- beta-SiC, biaxially strained by -0.5% in the (111) plane: PET-OMat-S (machine-learned potential) lowest optical phonon at the zone centre (negative if imaginary) 783.2 cm⁻¹
- Ge3Si3N8 [C2], +1.2% strain applied along the [001] axis: DFT-PBE calculated smallest direct gap 3.261 eV
- Hg3Zn3S5Te [P3m1]: DFT-r2SCAN volume 24.2 Å³ per atom
- In3PSb2 [Imm2], +1.5% strain applied along the [100] axis: DFT-PBEsol energy relative to the unstrained cell 1.337 meV/atom, uniaxial stress, positive in tension 0.925 GPa
- MnFeCo2Ni4 [Pmm2], +1% strain applied along the [100] axis: DFT-r2SCAN magnetic moment 1.62 μB per atom
- CSi5N8 [I-4]: GFN1-xTB (tight binding) bulk modulus 241 GPa
- L12 TaIr3 [Pm-3m], biaxially strained by +2.25% in the (001) plane: DFT-PBEsol volume 15.0 Å³ per atom; vs experimental value: unstrained TaIr3 (Pm-3m): volume 14.67 Å³/atom (diffraction)
- Hf2NbTi5Si8 [Pmm2], biaxially strained by +1.2% in the (010) plane: DFT-r2SCAN density of states within about 0.4 eV of the Fermi level 0.516 states/eV per atom, energy relative to the unstrained cell 2.171 meV/atom, mean in-plane stress, positive in tension 1.937 GPa